Simulation summary

WC gives cubic ZrCoAs in No. 216 (remark: without LO-TO splitting) a highest Γ-point phonon frequency of 257 1/cm.
WC predicts that hexagonal close-packed zirconium (remark: without LO-TO splitting) has a highest Γ-point phonon frequency of 162 1/cm.
When KMgF3 (Pm-3m) is measured, the highest zone-centre phonon is 498 cm⁻¹ (cubic perovskite, highest of three infrared-active f1u modes, infrared absorption). RPBE predicts that cubic perovskite potassium magnesium fluoride (remark: without LO-TO splitting) has a highest Γ-point phonon frequency of 378 1/cm.
EAM (force field) predicts that cubic Mo3Ni in No. 221 (remark: without LO-TO splitting) has a highest Γ-point phonon frequency of 199 1/cm.
MACE-MPA-0+D3(BJ) (machine-learned potential) gives orthorhombic La4N2S3 in No. 58 (remark: doubtful: it relaxed to a cell whose proportions differ from the given one's by over 8%; without LO-TO splitting) a highest Γ-point phonon frequency of 454 1/cm.
DFT (PBEsol) gives chalcopyrite copper aluminum ditelluride (+1.2% uniaxial strain along [110]) (remark: without LO-TO splitting) a highest Γ-point phonon frequency of 320 1/cm.
DFT-LDA predicts that tetragonal AgIn in No. 123 (remark: without LO-TO splitting) has a highest Γ-point phonon frequency of 133 1/cm.
SevenNet-l3i5+D3(BJ) (machine-learned potential) predicts that orthorhombic ordered Mg0.75Cd0.25F2 in No. 47 (on the lattice of Mg3ZnF8) (remark: without LO-TO splitting) has a highest Γ-point phonon frequency of 699 1/cm.
PET-OMat-S (machine-learned potential) gives hexagonal IrRu2Ni in No. 187 (remark: without LO-TO splitting) a highest Γ-point phonon frequency of 250 1/cm.
In experiments on ZrSiO4 (zircon, tetragonal, I41/amd) at ambient pressure, the highest zone-centre phonon is 1008 cm⁻¹ (Raman spectroscopy). MACE-MPA-0 (machine-learned potential) gives orthorhombic zirconium silicate (ZrSiO4) in No. 65 (at 3 GPa) (remark: without LO-TO splitting) a highest Γ-point phonon frequency of 819 1/cm.
PET-MAD-S 1.6 (machine-learned potential) gives orthorhombic ordered Ga0.75Al0.25P0.75Sb0.25 in No. 38 (remark: without LO-TO splitting) a highest Γ-point phonon frequency of 444 1/cm.
EAM (force field) predicts that rhombohedral TiCu in No. 166 (remark: doubtful: it relaxed to a cell whose proportions differ from the given one's by over 8%; without LO-TO splitting) has a highest Γ-point phonon frequency of 283 1/cm.